| crystal | symmetry | case | method | remark | result | measured |
|---|---|---|---|---|---|---|
| BaO | R-3 | - | DFT-r2SCAN | - | density 4.30 g/cm³; decomposition energy (negative if stable) 144 meV atom⁻¹; cohesive energy of the solid 5.05 eV/atom | BaO (Fm-3m): cohesive energy 5.058 eV per atom (experimental atomization energy per formula unit); BaO (rock salt, Fm-3m): density 6.001 g/cm³ (296 K, X-ray density) |
| YCrNbO6 | Pna2_1 | - | r²SCAN+U | - | net spin moment 0.22 μB/atom | - |
| LiScVO4 | Cmcm | - | DFT-HSE06 | - | calculated smallest direct band-gap energy E_g,dir 2.62 eV | - |
| Zr3O | Pnna | - | DFT-r2SCAN | - | average volume per atom 18.1 Å^3/atom | Zr3O (R-3c): volume 17.83 Å³/atom (diffraction) |
| HgSnAs2 | I-42d | start: HSE06 | G0W0 from HSE06 with spin-orbit coupling | - | G₀W₀ margin of the topological class 0.12 eV; signed inversion gap at the G0W0 level (negative when bands are inverted) -0.84 eV; persistent inversion energy in the single-shot GW approximation -0.12 eV | - |
| Mn4GeSe2 | I4/mmm | - | DFT-r2SCAN | - | max. atomic moment 4.03 μ_B; saturation magnetic polarisation J_s 0.00 T; energy by which FM order is favored over the best competing order -367 meV per magnetic atom | - |
| Y5N4 | P-1 | - | DFT-r2SCAN | - | formation enthalpy -1.73 eV/atom | - |
| Pb2Au4O8(O2) | P2/c | - | r²SCAN+rVV10 | - | formation enthalpy -0.41 eV/atom | - |
| MnFe3B2 | Pmmn | - | DFT-r2SCAN | - | max. atomic moment 2.80 μ_B; saturation magnetic polarisation J_s 1.96 T; absolute DOS spin polarization at E_F 2 %; energy by which FM order is favored over the best competing order 21 meV per magnetic atom | - |
| Ta2O5 | I4_1/amd | - | r²SCAN+rVV10 | - | net spin moment 0.00 μB/atom | - |
| Fe2Co4AlGe | R-3m | - | DFT-r2SCAN | - | average volume per atom 11.4 Å^3/atom | - |
| Sr4PbTe5 | I4/m | light: 638, lifetime: 1, gap: HSE06, bands: semilocal, shift: -0.12 | AMSET (on r²SCAN's bands) | with an input set by hand | electron drift mobility in the PV cell 30.6 cm²/Vs; hole drift mobility in the PV cell 8.9 cm²/Vs | - |